First-principles data

[HSE] Y8Sc18GaN27 (P3m1): ΔEf = -1.86 eV per atom
[HSE] Al₂GeS (Pna2₁, No. 33): ΔEf = -0.48 eV per atom
[r²SCAN+rVV10] Ge₂SeS (Pmc2₁, No. 26): ΔEf = -0.24 eV per atom
[r²SCAN] eta2-CuAl (C2/m): ΔEf = -0.24 eV per atom; vs observed: formation enthalpy -39.9 kJ/mol (η2)
[GGA-PBEsol] CdGaSbTe (R3m, No. 160): ΔEf = -0.22 eV per atom
[HSEsol] Pb11GaSn4Te16 (Cm): ΔEf = -0.37 eV per atom
[r²SCAN] B4 magnesium selenide: ΔEf = -1.47 eV per atom; vs observed: MgSe (Fm-3m): formation enthalpy -293 kJ/mol (powder, tabulated experimental enthalpy)
[r²SCAN] LuMoO4 (P2/c), no spin: ΔEf = -2.84 eV per atom
[r²SCAN] sodium hydrogen cyanamide (Pbcm, No. 57): ΔEf = -0.35 eV per atom
[r²SCAN] rhombohedral CuTi₂S₄: ΔEf = -1.34 eV per atom
[r²SCAN] K₂Ba₃Br₈ (C2, No. 5), no spin: ΔEf = -2.33 eV per atom
[r²SCAN+rVV10] SrZnBi₂ (I4/mmm, No. 139): ΔEf = -0.54 eV per atom
[r²SCAN] KNaGdNbO5 (P4/nmm): ΔEf = -2.90 eV per atom
[HSE] Ba₃Hf₂O₇ (I4/mmm, No. 139): ΔEf = -3.33 eV per atom
[r²SCAN] TaV (Cmmm, No. 65), no spin: ΔEf = 0.09 eV per atom
[r²SCAN+rVV10] Mg₂SnSiAs₄ (I4̄, No. 82): ΔEf = -0.40 eV per atom
[r²SCAN] LiTaSiO₅ (P2₁/c, No. 14): ΔEf = -2.99 eV per atom
[r²SCAN+U] Cu₁₆ScIn₇O₃₂ (C2, No. 5): ΔEf = -1.22 eV per atom
[r²SCAN] PtGeBi (P2/m): ΔEf = -0.19 eV per atom
[r²SCAN] Ca4Al6O12Te (I-43m): ΔEf = -3.22 eV per atom
[r²SCAN] Mg₉In (P6̄m2, No. 187): ΔEf = -0.01 eV per atom
[r²SCAN] MgNi2Sn2 (Cmcm): ΔEf = -0.02 eV per atom
[r²SCAN] Zr₁₅TiSi₁₆ (Cm, No. 8): ΔEf = -0.96 eV per atom
[r²SCAN] FeCo₄Ga (C2/m, No. 12): ΔEf = -0.11 eV per atom
[r²SCAN] BaSr₂Ca₂F₁₀ (I4/mmm, No. 139): ΔEf = -4.20 eV per atom
[r²SCAN] MnBe₂Si (R3m, No. 160): ΔEf = -0.03 eV per atom
[r²SCAN] Pr₂Zn₆Si₃ (P6̄2m, No. 189): ΔEf = -0.45 eV per atom
[r²SCAN] LuSc₃Mn₄Si₄ (Pm, No. 6): ΔEf = -0.67 eV per atom
[r²SCAN] Mg₂InN (P6₃/mmc, No. 194): ΔEf = -0.57 eV per atom
[r²SCAN] LaRh₂Al₂ (P4/nmm, No. 129): ΔEf = -0.94 eV per atom
[r²SCAN] Y₂ScN₃ (P3̄m1, No. 164): ΔEf = -1.98 eV per atom
[r²SCAN] ScPd4In3 (I4/mmm): ΔEf = -0.73 eV per atom